First-principles data

Formula & Symmetry & Case & experimental value & Theory & Remark & Computed band-gap energy [eV] \\
\hline
tetragonal Ga$_{2}$InB$_{2}$P$_{5}$ & I$\bar{4}$m2 & - & - & DFT (PBEsol) & - & 0.36 \\
rhombohedral TaSnTiS$_{6}$ & R3 & two-dimensional (2D) nanosheet, 2 layers & - & r²SCAN+D3(BJ) & - & 0.00 \\
orthorhombic ordered In$_{0.5}$Ga$_{0.5}$N(010) surface & Pmc2$_{1}$ & 17.7 Å film & In0.5Ga0.5N (alloy, wurtzite, P63mc): band gap 1.75 eV (film, 295 K, optical absorption) & HSE06@PBE & - & 1.28 \\
rhombohedral ordered Mg$_{0.4}$Cd$_{0.6}$Te(11$\bar{2}$0) surface & R3m & 9.2 Å film & Mg0.4Cd0.6Te (alloy, F-43m): band gap 2.35 eV (film, 5 K) & DFT (PBEsol) & - & 1.80 \\
hexagonal indium monosulfide & P$\bar{6}$m2 & two-dimensional (2D) nanosheet, 4 layers & bulk InS (orthorhombic, Pnnm): band gap 2.11 eV (single crystal, 10 K, optical absorption) & DFT (LDA) & - & 0.85 \\
zinc-blende HfC & F-43m & (110) surface, 14.3 Å film & - & DFT (LDA) & doubtful: the gap is so narrow that the bands may be crossed or inverted & 0.12 \\
zinc-blende GaAs & F-43m & (110) surface, 10.1 Å film & bulk GaAs (zincblende, F-43m): band gap 1.4 eV & LDA (VWN) & - & 0.67 \\
orthorhombic ordered Hf$_{0.5}$Zr$_{0.5}$O$_{2}$(010) surface & Pmmn & 7.2 Å film & - & HSE06@PBE & - & 5.48 \\